{"formula": "Mg4SSeTe2", "sg": "P-42m", "case": "-0.5% biaxial strain in the (001) plane", "xc": "DFT-PBEsol", "volume [Å³/atom]": 28}
{"formula": "V5B2Si T2 phase", "case": "under uniaxial strain of +1% in the [110] direction", "xc": "MACE-MPA-0 (machine-learned potential)", "volume [Å³/atom]": 11, "measured": "unstrained V5B2Si (I4/mcm): volume = 11.38 Å³/atom (diffraction)"}
{"formula": "cubic TiNi4Al", "sg": "F-43m, no. 216", "xc": "CHGNet 0.3.0 (machine-learned potential)", "volume [Å³/atom]": 12}
{"formula": "orthorhombic potassium metaniobate", "xc": "DFT-PBE", "volume [Å³/atom]": 13, "measured": "volume = 12.94 Å³/atom (diffraction)"}
{"formula": "monoclinic RuCo2Cu", "sg": "Cm, no. 8", "xc": "SevenNet-0 (machine-learned potential)", "volume [Å³/atom]": 12}
{"formula": "C11b Cr2Al", "case": "under uniaxial strain of -1% in the [110] direction", "xc": "CHGNet 0.3.0 (machine-learned potential)", "volume [Å³/atom]": 13}
{"formula": "cubic TiSiO4 (titanium orthosilicate)", "sg": "F-43m, no. 216", "xc": "DFT-PBE", "volume [Å³/atom]": 21}
{"formula": "Tl2Y2S3O", "sg": "Pm", "case": "+2% biaxial strain in the (001) plane", "xc": "DFT-PBE", "volume [Å³/atom]": 26}
{"formula": "1T-TaS2", "sg": "P-3m1", "case": "at 4 GPa", "xc": "r2SCAN+rVV10", "volume [Å³/atom]": 18, "measured": "TaS2 (Fmm2) at ambient pressure: volume = 35.06 Å³/atom (diffraction)"}
{"formula": "hexagonal Cs2Zn3N2Se", "sg": "P6/mmm, no. 191", "case": "at 3 GPa", "xc": "DFT-PBE", "volume [Å³/atom]": 27}
{"formula": "tetragonal ordered Mg0.5Cd0.5PbO2", "sg": "P4mm, no. 99", "xc": "rev-vdW-DF2", "volume [Å³/atom]": 16}
{"formula": "cubic perovskite SrTaO3", "sg": "Pm-3m, no. 221", "xc": "MACE-MPA-0 (machine-learned potential)", "volume [Å³/atom]": 13}